Computed values

GaNbO4 (gallium niobate) in P-4m2 was studied in DFT (PBEsol) (remark: without LO-TO splitting), where its highest phonon wavenumber at q = 0 (without LO–TO splitting) equals 699 cm-1.

Within PET-OMAD-S (machine-learned potential), AgLiSe in P4/mmm (remark: without LO-TO splitting) is found to have a highest phonon wavenumber at q = 0 (without LO–TO splitting) of 289 cm-1.

Within PET-OMAD-S+D3(BJ) (machine-learned potential), WMoS2Se2 in P-6m2 (+1% biaxial strain in the (0001) plane) (remark: without LO-TO splitting) is found to have a highest phonon wavenumber at q = 0 (without LO–TO splitting) of 445 cm-1.

Within PBE+D3(BJ), As2Se3 in C2/m (+2% biaxial strain in the (100) plane, other dimensions held) (remark: without LO-TO splitting) is found to have a highest phonon wavenumber at q = 0 (without LO–TO splitting) of 237 cm-1.

Within BLYP, Zr3N in R-3c ((0001) in-plane biaxial strain of -2.25%) (remark: without LO-TO splitting) is found to have a highest phonon wavenumber at q = 0 (without LO–TO splitting) of 467 cm-1.

ordered W0.5Mo0.5S2 in P-6m2 (pressure: 6 GPa) was studied in PBE+D3(BJ) (remark: without LO-TO splitting), where its highest phonon wavenumber at q = 0 (without LO–TO splitting) equals 481 cm-1.

Pt3NiGe2Si2 in Pm was studied in SevenNet-l3i5 (machine-learned potential) (remark: without LO-TO splitting), where its highest phonon wavenumber at q = 0 (without LO–TO splitting) equals 362 cm-1.

HfGeO4 (hafnium germanate) in Cmmm (-2.4% biaxial strain parallel to (010), zero out-of-plane strain) was studied in DFT (PBEsol) (remark: without LO-TO splitting), where its highest phonon wavenumber at q = 0 (without LO–TO splitting) equals 867 cm-1.

TaMo in Cmmm was studied in PET-OMAD-S (machine-learned potential) (remark: without LO-TO splitting), where its highest phonon wavenumber at q = 0 (without LO–TO splitting) equals 220 cm-1.

In the lab, unstrained SiC (3C (zinc blende), F-43m) shows a highest zone-centre phonon of 797.5 cm⁻¹ (292 K, FTIR reflectance). 4H-SiC in P63mc (+2.4% biaxial strain in the (0001) plane) was studied in DFT (PBE) (remark: without LO-TO splitting), where its highest phonon wavenumber at q = 0 (without LO–TO splitting) equals 878 cm-1.

MoV3O8 in C2/m was studied in DFT (PBEsol) (remark: without LO-TO splitting), where its highest phonon wavenumber at q = 0 (without LO–TO splitting) equals 692 cm-1.

Within PET-OMat-S (machine-learned potential), ordered PbSi0.5Ge1.5 in Cm (remark: without LO-TO splitting) is found to have a highest phonon wavenumber at q = 0 (without LO–TO splitting) of 341 cm-1.

Within SevenNet-0+D3(BJ) (machine-learned potential), InSb3Se2Te4 in R3m (remark: without LO-TO splitting) is found to have a highest phonon wavenumber at q = 0 (without LO–TO splitting) of 174 cm-1.

Within SevenNet-l3i5 (machine-learned potential), Al2NP in P3m1 ((0001) in-plane biaxial strain of -0.5%) (remark: without LO-TO splitting) is found to have a highest phonon wavenumber at q = 0 (without LO–TO splitting) of 614 cm-1.

delafossite LuAgO2 in R-3m (+1.5% strain along [11-20], no Poisson relaxation) was studied in DFT (PBEsol) (remark: without LO-TO splitting), where its highest phonon wavenumber at q = 0 (without LO–TO splitting) equals 610 cm-1.

Within DFT (PBE), CsCl-type IrGa (remark: without LO-TO splitting) is found to have a highest phonon wavenumber at q = 0 (without LO–TO splitting) of 167 cm-1.

In the lab, unstrained K2PtC2 (P-3m1) shows a highest zone-centre phonon of 1840 cm⁻¹ (powder, Raman). K2PtC2 in P-3m1 ((11-20) in-plane biaxial strain of +3%) was studied in PET-OMat-S (machine-learned potential) (remark: without LO-TO splitting), where its highest phonon wavenumber at q = 0 (without LO–TO splitting) equals 1729 cm-1.

Within DFT (PBE), LaAsO3 in P2_1/m (remark: without LO-TO splitting) is found to have a highest phonon wavenumber at q = 0 (without LO–TO splitting) of 699 cm-1.

GaAl2As3 in I-4m2 ((001) in-plane biaxial strain of -2%) was studied in DFT (PBE) (remark: without LO-TO splitting), where its highest phonon wavenumber at q = 0 (without LO–TO splitting) equals 388 cm-1.

Al4TeSe2S in P3m1 (+2.25% shear strain between [1-100] and [0001]) was studied in PBE+D3(BJ) (remark: without LO-TO splitting), where its highest phonon wavenumber at q = 0 (without LO–TO splitting) equals 462 cm-1.

As measured, Sc2O3 (Ia-3) has a highest zone-centre phonon of 669 cm⁻¹ (powder, Raman). Sc2O3 in R3m was studied in rigid-ion Morse (force field) (remark: without LO-TO splitting), where its highest phonon wavenumber at q = 0 (without LO–TO splitting) equals 849 cm-1.

Within PET-OMat-S (machine-learned potential), FeVO4 (iron vanadate) in Cmmm (remark: without LO-TO splitting) is found to have a highest phonon wavenumber at q = 0 (without LO–TO splitting) of 725 cm-1.

TaNbRu5Rh in Pmm2 was studied in PET-OMat-S (machine-learned potential) (remark: without LO-TO splitting), where its highest phonon wavenumber at q = 0 (without LO–TO splitting) equals 197 cm-1.

CuTaO3 in Cmcm was studied in MACE-MPA-0 (machine-learned potential) (remark: doubtful: it relaxed to a cell whose proportions differ from the given one's by over 8%; without LO-TO splitting), where its highest phonon wavenumber at q = 0 (without LO–TO splitting) equals 781 cm-1.

Within GFN1-xTB (tight binding), ZrSSe in P3m1 (uniaxial strain ε = -1.2% along [11-20]) (remark: doubtful: it relaxed to a cell whose proportions differ from the given one's by over 8%; without LO-TO splitting) is found to have a highest phonon wavenumber at q = 0 (without LO–TO splitting) of 251 cm-1.

In experiments on GaAs (P63mc), the highest zone-centre phonon is 267 cm⁻¹ (nanostructure, Raman scattering at room temperature). Within GFN1-xTB (tight binding), 2H-gallium arsenide (uniaxial strain ε = +1.5% along [0001]) (remark: without LO-TO splitting) is found to have a highest phonon wavenumber at q = 0 (without LO–TO splitting) of 215 cm-1.

Within PBE+D3(BJ), AlBN2 in P-6m2 (pressure: 1.5 GPa) (remark: without LO-TO splitting) is found to have a highest phonon wavenumber at q = 0 (without LO–TO splitting) of 1242 cm-1.

CrTaC2 in P4/mmm was studied in DFT (PBE) (remark: without LO-TO splitting), where its highest phonon wavenumber at q = 0 (without LO–TO splitting) equals 642 cm-1.

Experiment gives unstrained SiO2 (P3221) a highest zone-centre phonon of 1157 cm⁻¹ (1.5 K, infrared reflectivity fit). alpha-quartz SiO2 in P3121 (-2% biaxial strain in the (0001) plane) was studied in DFT (PBEsol) (remark: without LO-TO splitting), where its highest phonon wavenumber at q = 0 (without LO–TO splitting) equals 1136 cm-1.

LiCaBi in F-43m was studied in MACE-MPA-0 (machine-learned potential) (remark: without LO-TO splitting), where its highest phonon wavenumber at q = 0 (without LO–TO splitting) equals 234 cm-1.

Within PET-OMat-S (machine-learned potential), HfGe5N8 in I-4 (remark: without LO-TO splitting) is found to have a highest phonon wavenumber at q = 0 (without LO–TO splitting) of 838 cm-1.

Within GFN1-xTB (tight binding), BAl5P6 in Cm (remark: without LO-TO splitting) is found to have a highest phonon wavenumber at q = 0 (without LO–TO splitting) of 519 cm-1.